N12 predicts that F₆RhSb (space group No. 148) has a computed minimum vertical band gap of 1.619 eV.
LDA gives BGa₃N₂P₂ (space group No. 115) (remark: doubtful) a harmonic mean of the directional hole effective masses of 0.249 m_e.
LDA predicts that GaBAl4N6 (space group Cm) has a computed electronic band gap of 3.0 eV.
PBEsol0 gives rocksalt CaO (+2% biaxial strain in the (110) plane) a computed minimum vertical band gap of 6.334 eV, a strain energy E_s of 8.561 meV/atom and an average in-plane stress (tensile positive) of 4.933 GPa. In experiments on unstrained CaO (NaCl type, Fm-3m), the smallest direct gap is 6.88 eV (single crystal, 2 K, direct gap at X point).
CAM-B3LYP+SOC gives Al₃Bi₂GaSb₂ (space group No. 42) (-2% uniaxial strain along [010]) a computed minimum vertical band gap of 2.415 eV, a strain energy E_s of 3.454 meV/atom and a stress along the uniaxial loading direction (positive for tension) of -1.832 GPa.
r²SCAN+rVV10 predicts that AlCoMn₂ (space group No. 216) (-3% biaxial strain in the (110) plane) (remark: doubtful: the run may have ended in a false, metastable or unconverged electronic or spin state) has an average volume per atom of 12 Å3/atom.
PBEsol+DMFT gives SrNiGeZn2 (space group Cmcm) a maximum dynamically screened moment of a d shell in the paramagnetic state of 0.049 Bohr magnetons, a max. d-shell μ_inst of 0.879 Bohr magnetons and an effective mass enhancement of 1.109.
LC-ωPBE gives CdPb₃Se₄ (space group No. 166) a computed electronic band gap of 5.5 eV.
PET-OMat-S (machine-learned potential) gives Zr2TiRh3 (space group P4/mmm) a bulk modulus of 166 GPa.
GGA-PBEsol predicts that ordered Cd₀.₇₅Mg₀.₂₅Se (space group No. 121) has an average volume per atom of 28 Å3/atom.
r²SCAN gives Cu₂O (space group No. 96) an average nearest-neighbor distance of 1.855 Å, a length of lattice vector a of 3.709 Å and a min. NN distance for Cu of 1.855 Å.
r²SCAN+D3(BJ) gives BaO₆PtW (space group No. 149) a low-frequency dielectric constant of 14.
HSE predicts that AlGa₂InSb₄ (space group No. 12) has a formation energy of 0.1 eV per atom.
GGA-PBEsol gives BeCd₂Te₄Zn (space group No. 160) (+3% biaxial strain in the (0001) plane, other dimensions held) (remark: without LO-TO splitting) a top zone-centre optical mode of 448 cm^-1.
PET-OMat-S (machine-learned potential) gives BaNi2Si (space group Pmmn) a lowest zone-centre optic mode frequency (negative when imaginary) of 59.76 cm^-1.
SCAN gives MnP-type PW (space group No. 62) (+1.5% biaxial strain in the (001) plane) a computed electronic band gap of 0.0 eV. As measured, unstrained PW (Pnma) has a band gap of 0 eV (a metal, no gap).